Calculated properties

Within PBE, layered perovskite SRO214 (I4/mmm) is found to have a lattice constant a of 3.882 Å, a lattice parameter c of 12.92 Å, a theoretical density of 5.805 g/cm3, a mean nearest-neighbour (NN) spacing of 2.132 Å, a minimum first-shell coordination distance d_min of Sr of 2.453 Å and a d_max from Sr to its first coordination shell of 2.751 Å. Experiment gives it a = 3.864, c = 12.716 Å (diffraction) and a density of 5.911 g/cm³ (K2NiF4 type).

4H-zinc monosulfide (P63mc before relaxation) was studied in PBE, where its lattice constant a equals 3.847 Å, its lattice parameter c equals 12.59 Å, its theoretical density equals 4.011 g/cm3, its mean nearest-neighbour (NN) spacing equals 2.357 Å and its min. NN distance for Zn equals 2.356 Å. Experimentally, it has a = 3.814, c = 12.46 Å (4H). Experimentally, ZnS (wurtzite, P63mc) has a density of 4.09 g/cm³ (natural mineral).

Within PBEsol, ordered Sn0.5Ge0.5Te (R-3m) is found to have a lattice constant a of 4.305 Å, a lattice parameter c of 21.19 Å, a theoretical density of 6.540 g/cm3, a mean nearest-neighbour (NN) spacing of 3.013 Å, a minimum first-shell coordination distance d_min of Sn of 3.127 Å and a d_max from Sn to its first coordination shell of 3.127 Å.

Within PBE, Zn3STe2 (I-4m2) is found to have a lattice constant a of 4.213 Å, a lattice parameter c of 17.70 Å, a theoretical density of 5.109 g/cm3 and a mean nearest-neighbour (NN) spacing of 2.542 Å.

Hf6O (P-31c) (biaxial ε∥ = +2%, (0001) plane) was studied in r2SCAN, where its lattice constant a equals 5.661 Å, its lattice parameter c equals 10.07 Å, its theoretical density equals 12.91 g/cm3, its mean nearest-neighbour (NN) spacing equals 2.278 Å, its minimum first-shell coordination distance d_min of O equals 2.278 Å and its d_max from O to its first coordination shell equals 2.278 Å.

Rb3Mn2O2F7 (C2/c) was studied in PBE+U, where its lattice constant a equals 6.120 Å, its b-axis lattice constant equals 10.46 Å, its lattice parameter c equals 15.06 Å and its angle between the a and c axes of the conventional cell equals 91.80 °.

PbB2CGe (Ima2) (at p = 12 GPa) was studied in PBEsol, where its lattice constant a equals 7.835 Å, its b-axis lattice constant equals 6.342 Å, its lattice parameter c equals 5.499 Å, its theoretical density equals 7.620 g/cm3, its mean nearest-neighbour (NN) spacing equals 1.836 Å and its minimum first-shell coordination distance d_min of Ge equals 1.961 Å.

Within PBEsol, Li4SrSe2I2 (P4/mmm) (+2% uniaxial strain along [110]) is found to have a lattice constant a of 4.724 Å, a lattice parameter c of 11.16 Å, a theoretical density of 3.514 g/cm3, a mean nearest-neighbour (NN) spacing of 2.684 Å, a minimum first-shell coordination distance d_min of Se of 2.482 Å and a d_max from Se to its first coordination shell of 2.482 Å.

antifluorite dipotassium hexachloroplatinate was studied in PBE, where its lattice constant a equals 10.00 Å, its theoretical density equals 3.224 g/cm3 and its mean nearest-neighbour (NN) spacing equals 2.609 Å. In experiments on K2PtCl6 (Fm-3m), a = 9.7 Å (K2PtCl6 type) and the density is 3.499 g/cm³.

Ba2SrTi3O9 (Cmmm) (at p = 8 GPa) was studied in r2SCAN, where its lattice constant a equals 5.544 Å, its b-axis lattice constant equals 16.61 Å, its lattice parameter c equals 3.916 Å, its theoretical density equals 5.984 g/cm3, its mean nearest-neighbour (NN) spacing equals 2.114 Å and its minimum first-shell coordination distance d_min of Ti equals 1.946 Å.

HfZrTaNb2N5 (Imm2) was studied in r2SCAN, where its lattice constant a equals 3.142 Å, its b-axis lattice constant equals 4.429 Å, its lattice parameter c equals 16.03 Å, its theoretical density equals 10.52 g/cm3, its mean nearest-neighbour (NN) spacing equals 2.202 Å and its minimum first-shell coordination distance d_min of N equals 2.177 Å.

Within PBEsol, Fe5Ni3 (C2) (-1.5% uniaxial strain parallel to [010]) is found to have a lattice constant a of 4.890 Å, a b-axis lattice constant of 14.48 Å, a lattice parameter c of 2.453 Å, a theoretical density of 8.711 g/cm3, a mean nearest-neighbour (NN) spacing of 2.428 Å and a minimum first-shell coordination distance d_min of Fe of 2.409 Å.

Ag6GaSb (Pmm2) was studied in PBEsol, where its lattice constant a equals 4.717 Å, its b-axis lattice constant equals 5.858 Å, its lattice parameter c equals 5.077 Å, its theoretical density equals 9.928 g/cm3 and its mean nearest-neighbour (NN) spacing equals 2.860 Å.

Mg2PrNiAu (P4/nmm) was studied in PBE, where its lattice constant a equals 4.246 Å and its lattice parameter c equals 11.80 Å.

Within PBEsol, HfZrNbN3 (I4mm) (biaxial ε∥ = +1.6%, (001) plane) is found to have a lattice constant a of 3.214 Å, a lattice parameter c of 13.38 Å, a theoretical density of 9.717 g/cm3, a mean nearest-neighbour (NN) spacing of 2.201 Å, a minimum first-shell coordination distance d_min of N of 2.140 Å and a d_max from N to its first coordination shell of 2.319 Å.

Within PBEsol, LiHfZr2 (Pmm2) (+0.75% uniaxial strain parallel to [001]) is found to have a lattice constant a of 3.004 Å, a b-axis lattice constant of 5.043 Å, a lattice parameter c of 5.540 Å, a theoretical density of 7.278 g/cm3, a mean nearest-neighbour (NN) spacing of 3.004 Å and a minimum first-shell coordination distance d_min of Li of 3.004 Å.